Computed values

| crystal | space group | theory | calculated Eg [eV] | measured |
|---|---|---|---|---|
| orthorhombic CsCaBi | Pnma | HSEsol | 1.7 | - |
| cubic Eu₂CrTaO₆ | Fm-3m | HSE | 1.5 | - |
| triclinic K₇Mn₇Sb₃O₁₈ | P-1 | r2SCAN+U | 1.7 | - |
| trigonal CdZn₂MnS₄ | P3m1 | r²SCAN | 1.9 | - |
| tetragonal FeRuO₄ | I4₁md | r²SCAN | 0.1 | - |
| hexagonal NaAlTiO₄ | P-6 | HSE | 3.9 | - |
| Li7Ni2Rh5B4 | Cmmm | r²SCAN | 0.0 | - |
| tetragonal Cs₂GaH₄I | I-42m | HSE | 5.1 | - |
| orthorhombic TlBaO₂Br | Cmcm | an optimally tuned hybrid with spin-orbit coupling | 1.6 | - |
| tetragonal K₂Pt | I4/mcm | HSE | 0.0 | - |
| monoclinic WTeO₅ | Pc | r²SCAN | 2.8 | - |
| K2Be(SO4)2 | P3 | HSE | 5.8 | - |
| tetragonal ordered Cd₀.₅Zn₀.₅Te | P-4m2 | HSEsol | 1.8 | - |
| hexagonal LaCo₂Zn₃ | P6/mmm | GGA-PBE | 0.0 | - |
| monoclinic Sr₂HfZrO₆ | P2₁/c | r²SCAN | 4.5 | - |
| monoclinic HgPtS₂ | C2/m | HSE | 1.7 | - |
| hexagonal EuPt₃In₂ | P6/mmm | GGA-PBE | 0.0 | - |
| orthorhombic K₂TiO₃ | Cmc2₁ | r2SCANh | 5.2 | - |
| hexagonal Na₂Cu₂SeS | P-6m2 | DD-r2SCANH with spin-orbit coupling | 1.3 | - |
| tetragonal Mg₂Ni₅ZnB | I4/mmm | r²SCAN | 0.0 | - |
| hexagonal PTeCl | P6₃mc | HSE | 1.5 | - |
| hexagonal MoKrCl₃ | P6₃/mmc | HSE | 3.1 | - |
| orthorhombic LiSiBO₄ | C222₁ | DD-r2SCANH | 10.6 | - |
| rhombohedral NaNbO₃ | R3c | HSE | 4.3 | NaNbO3 (Pbcm): optical gap 3.5 eV (at an unstated temperature, by electron energy-loss spectroscopy, on a polycrystal) |
| triclinic Mn₂RhTiO₆ | P1 | r2SCAN+U | 0.5 | - |
| tetragonal BaRh₂P₂ | I4/mmm | r²SCAN | 0.0 | band gap 0 eV (a metal, no gap) |
| rhombohedral MgHfP₂ | R-3m | HSE | 0.0 | - |
| orthorhombic La₃NF₆ | Imm2 | HSE | 4.2 | - |
| Ba2MgF6 | P-3m1 | DD-r2SCANH with spin-orbit coupling | 12.5 | - |
| Hg6I5Cl | P3m1 | HSE | 1.5 | - |
| tetragonal ordered W₀.₂₅Mo₀.₇₅Si₂ | P4/mmm | r²SCAN | 0.0 | - |
| monoclinic BeP₂O₅F₂ | C2/c | HSE | 8.3 | - |